Pt3Fe (space group Pm-3m), on the lattice of Ni3Fe / PW91 / calculated band gap 0.00 eV
MAX-phase niobium gallium carbide / PET-OMat-S (machine-learned potential) / bulk modulus 174 GPa
BeHg3Zn2Se6 (space group Cm), on the lattice of BeHg3Zn2S6 / DFT (r2SCAN) (remark: doubtful: a control may not isolate what it is meant to, or may not be quite as described) / hole mass (harmonic mean over directions) 0.235 m_e
Ca₂SbI (space group P3m1) / DFT-PBE / formation energy -1.28 eV per atom
ordered GeS₀.₅Te₀.₅ (space group Pm), +1% biaxial strain in the (001) plane / DFT-PBEsol / volume 24.5 Å³ per atom
MgRuP₂ (space group R3m), on the lattice of CdRuP2 / DFT (r2SCAN) / mean Fermi velocity 3.436 10⁵ m/s
rock-salt cesium fluoride (space group Fm3̄m), +2% biaxial strain in the (001) plane / HSE06@PBE / calculated band gap 7.35 eV [measured: unstrained CsF (Fm-3m): band gap 9.9 eV]
hafnium monosilicide (HfSi) (space group Pm3̄m) / DFT-PBE (remark: doubtful: it includes the strain energy of another functional's geometry) / energy relative to the Pnma structure 570.4 meV/atom
1T-FeCl2 (space group P-3m1) / rev-vdW-DF2 / net magnetic moment 1.33 μB per atom [measured: FeCl2 (R-3m): saturation moment per atom 1.467 μB (single crystal, in a saturating field, 4.2 K, saturation magnetisation above the metamagnetic transition)]
ordered Sn₀.₂₅Ge₀.₇₅Se₀.₇₅Te₀.₂₅ (space group Pm), +0.75% uniaxial strain along [010] / rev-vdW-DF2 / longest distance from Te to its first shell of neighbours 2.837 Å / mean transverse strain -0.272 %
BaPbSn₂O₆ (space group P4/mmm), +3.6% shear strain between [110] and [001] / PET-OMAD-S (machine-learned potential) / energy relative to the unstrained cell 4.512 meV/atom / shear stress 2.900 GPa
Al₂B₃N₄P (space group Cm), at 4.5 GPa / rev-vdW-DF2 / lattice constant a 21.72 Å / lattice constant b 2.870 Å / lattice constant c 3.359 Å / density 2.751 g/cm³ / mean distance to the nearest neighbour 1.539 Å / shortest distance from B to its first shell of neighbours 1.391 Å
LiMnAsO4 (space group Pnma) / DFT-PBE (remark: not the ground state) / hole mass (harmonic mean over directions) 2.191 m_e / largest spin moment on one atom 4.137 μB
SiGe (space group P3m1), -0.75% biaxial strain in the (0001) plane / Tersoff (force field) / energy relative to the unstrained cell 1.519 meV/atom / mean in-plane stress, positive in tension -1.542 GPa
Co₂NiSi₆ (space group I4/mmm), +2% biaxial strain in the (100) plane / GFN1-xTB (tight binding) / energy relative to the unstrained cell 5.168 meV/atom / mean in-plane stress, positive in tension 2.879 GPa
K₃CrF₇ (space group P4/mbm), spins ferromagnetic / DFT (r2SCAN) / calculated band gap 0.72 eV
NbMoS₄ (space group P6̄m2), -1.5% uniaxial strain along [11-20] / rev-vdW-DF2 / density of states within about 0.2 eV of the Fermi level 0.435 states/eV per atom / energy relative to the unstrained cell 2.332 meV/atom / uniaxial stress, positive in tension -2.748 GPa
Au₄Cu (space group R3̄m) / PET-MAD-S 1.6 (machine-learned potential) / formation energy 0.00 eV per atom
magnetite (iron(II,III) oxide), +1.2% biaxial strain in the (001) plane / DFT-PBE (remark: not the ground state) / largest spin moment on one atom 3.882 μB / energy relative to the unstrained cell 1.114 meV/atom / mean in-plane stress, positive in tension 1.765 GPa [measured: unstrained Fe3O4 (Fd-3m): ordered moment 3.6 μB (single crystal, for Fe, 298 K, B (octahedral) site, possibly 1.2% Ti, room temperature uncertain)]
GdZrF₇ (space group P2₁) / PBE+U / formation energy -4.27 eV per atom
magnesium titanate (MgTiO₃) (space group P4mm), at 5 GPa / DFT (LDA) (remark: doubtful) / mean electron effective mass 0.78 electron masses
ordered AlSe₀.₅S₀.₅ (space group R3m) / PBE+D3 / formation energy -0.82 eV per atom
ordered Ge₁.₅Si₁.₅N₄ (space group P6̄), +1.5% biaxial strain in the (0001) plane / optB88-vdW / volume 11.9 Å³ per atom
FeCoB₂ (space group P2₁/m), +1.2% biaxial strain in the (010) plane / DFT-PBEsol / volume 7.7 Å³ per atom